Simulation summary

Calculations on a free-standing (-111) film of 5 cation layers cut from monoclinic (P21/c) ZrO2 (with 1 HF taken up on each face per 44 Å² cell) with r2SCAN+rVV10 (remark: not checked against measurements) yield a diagonal component of the surface stress tensor along the 6.76 Å cell edge (tension positive) of 2.97 N/m, a surface stress f⊥ (perpendicular to the 6.76 Å cell edge, positive for tension) of 3.12 N/m and a shear surface stress along the 6.76 Å cell edge (absolute value) of 0.87 N/m.
Calculations on the reaction N-H* + SiH2Cl2 → N-SiH2Cl* + HCl (first ligand exchange) on NH2- and H-covered AlN(10-10), each outermost Al bearing one NH2 and each outermost N one H (0.93 nm² cell) with r2SCAN+rVV10 yield a change in zero-point energy on adsorption, before reaction of 0.12 eV and a ΔZPE of reaction (separated reactants → separated products) of -0.05 eV.
Calculations on an O atom (bonded to 1 In, 1 Ga and 1 Zn; 3.31 Å from the defect) at an O vacancy (charge +2; the missing O was bonded to 2 In and 1 Ga; nearest metals In at 2.1 Å, In at 2.3 Å, Ga at 2.7 Å, Ga at 3.3 Å and Ga at 3.9 Å) in underdense amorphous InGaZnO4 of density 4.75 g/cm³ with LAK on r2SCAN geometries (remark: such values missed their lab check; a learned potential made the glass) yield an oxygen-17 quadrupolar coupling C_Q of 4.37 MHz.
Calculations on adsorbed TiCl3 on the Si termination of C49-TiSi2(021) (indexed with a < c < b) with rev-vdW-DF2 (remark: the surface itself rearranges) yield a ΔE_ZPE,ads of 0.04 eV, a sum of net atomic Bader charges over the adsorbate of -0.45 e, a Δφ on adsorption at 1.36 nm² per adsorbate of 0.07 eV and a highest unscaled harmonic adsorbate frequency ω_max of 449 cm^-1.
With r2SCAN+rVV10, we obtain for the band of the Si-N stretch of NH bonded to Hf and Si (2 modes per cell) at the reacting site after the step N-H* + Hf(NEtMe)4 → N-Hf(NEtMe)3* + HNEtMe on β-Si3N4(0001) covered with NH2 (6.0 nm⁻²) and NH (6.0 nm⁻²) (1.5 nm² cell) (remark: such values missed their lab check in r2SCAN+rVV10; the product may have lower forms) a min. harmonic freq. in the band of 880 cm^-1 and a max. harmonic freq. in the band of 886 cm^-1.
Calculations on the reaction PH2(tBu) → PH2* + tBu* (opening one of the surface's Si-Si bonds; PH2(tBu) = (tert-butyl)phosphine) on H-terminated Si(100)-(2×1), one H per surface dimer atom (1.18 nm² cell, gas at 10 Pa) with transition-state theory on rev-vdW-DF2//r2SCAN+rVV10 (remark: this method missed its lab check on sticking probabilities; with estimated vibrations) yield a log10 of the site-normalised net rate (s⁻¹) at 150 °C, parallel reactions not considered of -21.2, a log10 of the site-normalised net rate (s⁻¹) at 250 °C, parallel reactions not considered of -17.2, a log10 of the site-normalised net rate (s⁻¹) at 350 °C, parallel reactions not considered of -14.4 and a log10 of the site-normalised net rate (s⁻¹) at 450 °C, parallel reactions not considered of -12.6.
Calculations on interstitial Ru in alpha-SnO (P4/nmm) with DFT-HSE06 (remark: a lower state may be missing; a charge may not be stable; this method missed its lab check) yield a highest thermodynamically stable charge state of 2 e.
With DFT-r2SCAN, we obtain for an O atom (bonded to 2 In and 1 Ga; 3.59 Å from the defect) at an O vacancy holding one H (charge -1; as H on metal; the missing O was bonded to 1 In, 1 Ga and 1 Zn; nearest metals Zn at 1.8 Å, In at 2.3 Å, Ga at 2.8 Å, Zn at 3.2 Å and Ga at 3.5 Å) in non-crystalline In–Ga–Zn oxide with [In]:[Ga]:[Zn] = 1:3:2 (remark: not checked against measurements; a learned potential made the glass; metals trap two of the electrons, and in HSE06 such forms are almost never as stable as charge +1; includes a lasting rearrangement of the glass; without the cell's charged background, about 0.2 eV higher per unit of positive charge; with the core hole its sign may differ) an initial-state ΔBE(O 1s) vs. the O mean in the defect-free film of -0.14 eV and an O 1s binding energy shift in the initial-state approximation, relative to the same atom without the defect of 0.12 eV.
Calculations on Ni2TaGa (Fm-3m) (r2SCAN structure) with LAK (remark: the lattice has imaginary phonons at 295 K in one or more functionals) yield a mean Fermi velocity vF of 4.42 ×10⁵ m/s.
Calculations on the gas-phase reaction Te(NMe2) → Te + NMe2 with r2SCAN-D4//PBE0-D3(BJ) (remark: not checked against measurements; spin-orbit coupling is treated only roughly) yield a BDE_298 of 177.4 kJ/mol.
Calculations on a free-standing (100) slab of polar orthorhombic (Pca21) HfO2 with 2 cation layers (polar axis c, with 2 H2O taken up on each face per 25 Å² cell) with r2SCAN+rVV10 (remark: not checked against measurements) yield a diagonal component of the surface stress tensor along the 5.01 Å cell edge (tension positive) of 0.77 N/m, a surface stress f⊥ (perpendicular to the 5.01 Å cell edge, positive for tension) of -1.21 N/m and a shear surface stress along the 5.01 Å cell edge (absolute value) of 1.25 N/m.
With PBEsol on r2SCAN geometries, we obtain for Cu_Ti substitutional defect in amorphous Ti47N33O20 (mean over sites) (remark: not checked against measurements; a learned potential made the glass; only 1 site gave a value; sites were chosen for an easy hop of the host's atom) an Em (hop into adjacent Ti vacancy) of 0.42 eV and an activation energy of the vacancy hop relative to that of Ti itself (difference in barriers minus vacancy binding) of -0.62 eV.
With transition-state theory on RPBE-D3(0) on r2SCAN+rVV10 geometries, we obtain for one NH3 molecule on free-standing graphene with a six-atom hole (one ring) whose 6 rim atoms each carry one H (remark: not checked against measurements; rough, by a factor of ten or more; no tunnelling) a decadic logarithm of the sheet penetration rate (s⁻¹ per opening, from free gas at 1 bar, 25 °C) of -24.5 and a decadic logarithm of the sheet penetration rate (s⁻¹ per opening, from free gas at 1 bar, 400 °C) of -8.3.
With DFT-HSE06, we obtain for nitrogen vacancy near the interface of silicon (111) with Si3N4 (2.2 Å into the amorphous Si3N4 from interface 2, at a site bonded to 3 Si) (remark: one site in one model; a metastable level; this method missed its lab check) a +1/0 CTL with respect to the VBM of Si of 0.98 eV, a trap depth below the Si conduction band, +1/0 transition of 0.14 eV, an Et − Ev (+1/0), a-Si3N4 of 2.31 eV and a thermodynamic transition level (+1/0), energy below the conduction band minimum of amorphous Si3N4 of 2.14 eV.
Calculations on the reaction Mo(NtBu)2(NMe2)* + H2 → MoH(NtBu)2* + HNMe2 on a-SiO2 (4.1 OH/nm²) after the reaction O-H* + Mo(NtBu)2(NMe2)2 → O-Mo(NtBu)2(NMe2)* + HNMe2 (1.45 nm² cell) with r2SCAN+rVV10 (remark: one patch of a glass that a learned potential made; the slab has a lower form) yield a transition-state Bader charge of the reacting Mo atom of 2.29 e and a transition-state Bader charge of the reacting N atom of -1.19 e.
With r2SCAN+rVV10, we obtain for one Ar atom in amorphous carbon-doped silicon oxide (SiCOH) with a methyl/Si molar ratio of unity (represented by Si22C22O33H66) (at one cell's lowest site, centred 2.24 Å from the nearest atom of the undisturbed glass, closest contact Ar to H 2.85 Å, at rest) (remark: the glass is a bond-switching model) a harmonic vibrational frequency of the guest's highest mode with the glass atoms frozen of 70 cm^-1 and a 2nd highest harmonic eigenfrequency of the guest with the glass immobilised of 60 cm^-1.
With rev-vdW-DF2, we obtain for the dissociation of adsorbed SiH4 into adsorbed SiH3 and H on Cl-precovered Mo(110) (5.3 Cl atoms per nm²) (1.12 nm² cell) (remark: this method missed its lab check on clean surfaces' barriers; the layer rearranges into a higher form than its reference, and a lower one may exist) an Ea,rev (from separately adsorbed products) of 0.56 eV and an ETS relative to the gas-phase reactant of -1.61 eV.
Calculations on P grain-boundary diffusion in fcc Cu along the Σ5 (210)[001] symmetric tilt boundary with DFT-PBEsol (remark: the same calculation in r2SCAN missed its lab check) yield an energy of P in the substitutional position above its ground-state configuration there of 0.00 eV, an E(P_Cu + V_Cu pair) − E(most stable P state there) of 0.36 eV and an energy of the P interstitial/interstitialcy relative to the lowest-energy P configuration there of 0.15 eV.
Calculations on coherently strained Re on V(110) with r2SCAN+rVV10 (remark: this method missed its lab check on wetting; the program warned about an electronic state; the slab's magnetism may be an artefact) yield a ΔEf (ML 1) per atom vs. unstrained bulk metal, negative for wetting of -0.29 eV, a change in surface energy on adding the first monolayer, relative to the bulk metal of -0.75 J/m² and an Eb(1 ML) = (E_slab + N E_atom − EML/slab)/N of 8.25 eV.
Calculations on gaseous VCl3(NHMe) (name: trichloro(methylamido)vanadium) with ωB97M-V without VV10//ωB97X-D3(BJ) yield a total dipole moment of 3.84 D.
With transition-state theory on PBE0-D3(BJ), we obtain for the gas-phase reaction BEtCl2 → BHCl2 + C2H4 (remark: not checked against measurements) a log10(k∞/s⁻¹) at 200 °C of -7.3, a log10(k∞/s⁻¹) at 300 °C of -3.8 and a log10(k∞/s⁻¹) at 400 °C of -1.3.
Calculations on the gas-phase dissociative electron attachment e⁻ + Nb(NtBu)Br → Nb(NtBu) + Br⁻ with PBE0-D3(BJ)//ωB97X-D3(BJ) (remark: not checked against measurements) yield a thermochemical threshold at 0 K of 0.77 eV.
Calculations on Y6Pt13Ga4 (#229) with DFT-r2SCAN yield a unit cell dimension a of 9.497 Å. In experiments on it, a = 9.447 Å (293 K, diffraction).
With optB88-vdW//rev-vdW-DF2, we obtain for an adlayer of CN on Si-terminated NbSi2(10-12) (1.53 nm² cell) (remark: not checked against measurements; the surface itself rearranges) a mean formation energy per adsorbate at 10.4 per nm², referenced to CH4(g), NH3(g) and H2(g) of 2.27 eV.